Calculated properties

When rhombohedral K2O6TeTi (R3, #146) is calculated with HSE06, the theoretical min. direct gap is 4.23 eV, the theoretical electronic band gap Eg with SOC included is 4.19 eV, the density is 3.93 g/cc and the formation energy with respect to competing phases is -10 meV atom⁻¹.

When trigonal Ca2Sb2Sr (P-3m1, #164) is calculated with HSEsol, the theoretical min. direct gap is 2.37 eV, the density is 3.86 g/cc and the formation energy with respect to competing phases is -11 meV atom⁻¹.

We ran HSE06 on triclinic Au2F8Sn (P-1, #2) and found that its theoretical min. direct gap is 3.14 eV.

When monoclinic LiNaO2Zn (C2/m, #12) is calculated with HSE06, the theoretical min. direct gap is 3.66 eV.

When monoclinic HgNa2SiTe4 (C2, #5) is calculated with HSE06, the theoretical min. direct gap is 2.15 eV and the theoretical electronic band gap Eg with SOC included is 1.90 eV.

When zincblende BeO is calculated with HSE06, the theoretical min. direct gap is 9.52 eV. When BeO (P63mc) is measured, the band gap is 10.6 eV.

We ran HSE06 on pyrochlore O7Ti2Tm2 (remark: 4f levels left out) and found that its theoretical min. direct gap is 4.42 eV.

When orthorhombic C3N3NaO (Pbca, #61) is calculated with HSE06, the theoretical min. direct gap is 3.70 eV.

When orthorhombic PaRb3Se4 (Cmmm, #65) is calculated with r²SCAN+rVV10, the theoretical min. direct gap is 1.46 eV.

When TiGeO4 (I41md) is calculated with HSE06, the theoretical min. direct gap is 3.16 eV and the theoretical electronic band gap Eg with SOC included is 3.16 eV.

When rhombohedral AlAsO3 (R-3, #148) is calculated with HSE06, the theoretical min. direct gap is 5.73 eV.

We ran HSE06 on AlO3Y perovskite and found that its theoretical min. direct gap is 7.37 eV.

We ran HSE06 on rhombohedral O12Tl6W (R-3, #148) and found that its theoretical min. direct gap is 1.42 eV.

When defect chalcopyrite ZnGa2Te4 (I-4) is calculated with HSE06, the theoretical min. direct gap is 1.94 eV and the theoretical electronic band gap Eg with SOC included is 1.57 eV. In experiments on ZnGa2Te4 (I-4), the band gap is 1.35 eV (defect chalcopyrite, 298 K, structure uncertain).

When monoclinic In2Li2S6Si (Cc, #9) is calculated with HSE06, the theoretical min. direct gap is 3.26 eV and the theoretical electronic band gap Eg with SOC included is 3.26 eV. Measurements on it find a band gap of 3.61 eV (powder).

When cubic Cl4Hg3O (P213, #198) is calculated with HSE06, the theoretical min. direct gap is 2.97 eV and the theoretical electronic band gap Eg with SOC included is 2.66 eV.

When tetradymite Bi2STe2 is calculated with HSE06, the theoretical min. direct gap is 0.84 eV. When it is measured, the band gap is 0.22 eV (polycrystal, from the Seebeck coefficient against temperature).

When orthorhombic CNORb (Ima2, #46) is calculated with HSE06, the theoretical min. direct gap is 6.24 eV and the theoretical electronic band gap Eg with SOC included is 6.16 eV.

We ran HSE06 on tetragonal F6Mg2Mn (P42/mnm, #136) and found that its theoretical min. direct gap is 5.76 eV.

When monoclinic GdI6K2Tl (P21/c, #14) is calculated with HSE06, the theoretical min. direct gap is 3.67 eV and the theoretical electronic band gap Eg with SOC included is 3.28 eV.

We ran HSE06 on K3Cu3As2 (R-3m) and found that its theoretical min. direct gap is 2.06 eV.

We ran HSE06 on Pb2SiO6 (C2/c) and found that its theoretical min. direct gap is 1.54 eV.

We ran HSE06 on orthorhombic Cd2HgSeTe2 (Cmc21, #36) and found that its theoretical min. direct gap is 1.01 eV and its theoretical electronic band gap Eg with SOC included is 0.78 eV.

We ran r²SCAN+U on monoclinic As2CuO6 (C2/m, #12) and found that its theoretical min. direct gap is 2.04 eV and its theoretical electronic band gap Eg with SOC included is 2.02 eV.